## Ba₅Mg (P6̄2m, no. 189)
r²SCAN+SOC results
formation energy: 0.07 eV per atom

## ordered Cd₀.₄Zn₀.₆Se (I4̄m2, no. 119)
PBEsol results
formation energy: -0.61 eV per atom

## NpPd₂Si₂ (I4/mmm, no. 139), +3.6% equibiaxial strain in (110)
HSE06 results
remark: not the ground state
net magnetic moment: 0.85 μB per atom

## BaCrNiO₅Y (P4mm, no. 99)
LDA results
density of states within about 0.2 eV of the Fermi level: 0.498 states/eV per atom
spin polarisation near the Fermi level: 68.82 %
largest spin moment on one atom: 1.944 μB

## PbCd3SeTe3 (Pmm2), +0.5% biaxial strain in the (001) plane
PBEsol results
mean electron effective mass: 0.25 electron masses

## Bi₂O₂Se₃Sr₂ (C2/m, no. 12), -1.5% equibiaxial strain in (001)
r2SCAN results
volume: 24.3 Å³ per atom
measured: unstrained Bi2O2Se3Sr2 (P21/c): volume = 24.33 Å³/atom (295 K, diffraction)

## CsKGe2P2 (P3m1)
HSE06 results
onset of strong absorption (10 per μm): 2.246 eV
reflectance at 589 nm: 31.04 %
refractive index at 589 nm: 3.481
extinction coefficient at 589 nm: 0.335
refractive index at 193 nm: 1.400
extinction coefficient at 193 nm: 1.978

## InAlSb2 (P3m1)
WC results
mean electron effective mass: 0.03 electron masses

## Ni2In-type strontium fluoride, under 6 GPa
r2SCAN results
volume: 13.0 Å³ per atom
measured: SrF2 (Fm-3m) at ambient pressure: volume = 15.54 Å³/atom (diffraction)

## CsCl-type neptunium monotelluride
PBEsol+D3(BJ) results
computed band gap: 0.00 eV

## Mn₃N₂Sc₈Sn (Amm2, no. 38)
HSE06 results
computed band gap: 0.00 eV

## Co₂Hf₄NiPt (Pmm2, no. 25)
GAM results
density of states within about 0.4 eV of the Fermi level: 0.755 states/eV per atom